DFT results

Crystal  Space group  System  Theory  Remark  Result  measured
FeF3  Pm-3m  +1.6% biaxial strain in the (001) plane, other dimensions held  r2SCAN meta-GGA  -  largest local magnetic moment (spin contribution) 4.353 Bohr magnetons; energy difference ΔE with respect to the unstrained lattice 5.765 meV per atom; half-trace of the in-plane stress tensor (compression negative) 4.492 GPa  unstrained FeF3 (Fd-3m): ordered moment 3.32 μB (for Fe, by neutron scattering)
Cu3Fe3MoO8  R-3m  -  PBE+U  -  largest local magnetic moment (spin contribution) 3.730 Bohr magnetons  -
LiCrMo2O8  P-1  -  PBE+U  -  largest local magnetic moment (spin contribution) 2.900 Bohr magnetons  ordered moment 2.3 μB (for Cr, low-temperature neutron diffraction)
Sc3FeSi2  Pnma  -  DFT (PBE)  -  largest local magnetic moment (spin contribution) 0.000 Bohr magnetons  -
rhodochrosite (manganese carbonate)  -  ε = +1% along [11-20], all other strain components zero  PBE+U  -  largest local magnetic moment (spin contribution) 4.672 Bohr magnetons  unstrained MnCO3 (calcite, R-3c): ordered moment 5 μB (for Mn)
Ni (nickel)  I4/mmm  -  WC  -  largest local magnetic moment (spin contribution) 0.000 Bohr magnetons  Ni (Fm-3m): ordered moment 0.62 μB (for Ni, neutron scattering)
Ca3CoGe5O14  P321  -  PBE+U  -  largest local magnetic moment (spin contribution) 2.730 Bohr magnetons  -
MnTiO3 (manganese titanate)  R3c  -1.5% (0001) biaxial strain  r2SCAN meta-GGA  -  largest local magnetic moment (spin contribution) 4.317 Bohr magnetons  unstrained MnTiO3 (R3c): ordered moment 3.9 μB (for Mn, at 2 K, by neutron diffraction)
RbCdCoF5  Imma  -  r2SCAN meta-GGA  -  largest local magnetic moment (spin contribution) 2.750 Bohr magnetons  -
Ba3CoTa2O9 (barium cobalt tantalate)  C2/m  -  r2SCAN meta-GGA  -  largest local magnetic moment (spin contribution) 2.700 Bohr magnetons  -
Ta3Mn5B2  P4/mbm  -  DFT (PBE)  -  largest local magnetic moment (spin contribution) 0.920 Bohr magnetons  -
TlCr2CoO6  C2/m  -  PBE+U  -  largest local magnetic moment (spin contribution) 2.900 Bohr magnetons  -
YFe6Ga6  Immm  -  DFT (PBE)  -  largest local magnetic moment (spin contribution) 1.980 Bohr magnetons  YFe6Ga6 (alloy, I4/mmm): ordered moment 1.68 μB (for Fe, 15 K, neutron powder diffraction)
MnTe  P63/mmc  +2% biaxial strain in the (11-20) plane  r2SCAN meta-GGA  -  largest local magnetic moment (spin contribution) 4.045 Bohr magnetons  MnTe (P63/mmc): ordered moment 4.62 μB (for Mn, at 2 K, by neutron diffraction, on a single crystal)
barium monoferrite (BaFe2S4)  I4/m  +1.6% (001) biaxial strain  r2SCAN meta-GGA  -  largest local magnetic moment (spin contribution) 3.257 Bohr magnetons; energy difference ΔE with respect to the unstrained lattice 2.460 meV per atom; half-trace of the in-plane stress tensor (compression negative) 1.139 GPa  -
Li2MnAlF7  Imma  -  r2SCAN meta-GGA  -  largest local magnetic moment (spin contribution) 4.620 Bohr magnetons  -
RbGdW2O8  C2/c  -  PBE+U  -  largest local magnetic moment (spin contribution) 6.840 Bohr magnetons  -
FeZn2As2O8  P21/c  -  r2SCAN meta-GGA  -  largest local magnetic moment (spin contribution) 3.680 Bohr magnetons  -
BaInCoO4  P212121  -  r2SCAN meta-GGA  -  largest local magnetic moment (spin contribution) 2.930 Bohr magnetons  -
ordered MnSe0.5Te0.5  P-6m2  +1% (11-20) biaxial strain  r2SCAN meta-GGA  -  largest local magnetic moment (spin contribution) 4.163 Bohr magnetons  -
Ba2Zr2Ni3O8  I4/mmm  -  DFT (PBE)  doubtful  largest local magnetic moment (spin contribution) 0.236 Bohr magnetons  -
Li2CrNiO4  Imma  -  r2SCAN meta-GGA  -  largest local magnetic moment (spin contribution) 2.570 Bohr magnetons  -
Zr4CoAs  P4/mcc  -  DFT (PBE)  -  largest local magnetic moment (spin contribution) 0.000 Bohr magnetons  -
inverse spinel copper cobaltite  Imma  -  r2SCAN meta-GGA  -  largest local magnetic moment (spin contribution) 2.750 Bohr magnetons  -